* N₂ScZr [P4/mmm]: optB88-vdW volume 11.8 A^3/atom
* TaPt2 [Cmcm], -0.75% uniaxial strain along [100]: OFR2 volume 15.9 A^3/atom [measured: unstrained TaPt2 (Cmcm): volume 15.90 Å³/atom (diffraction)]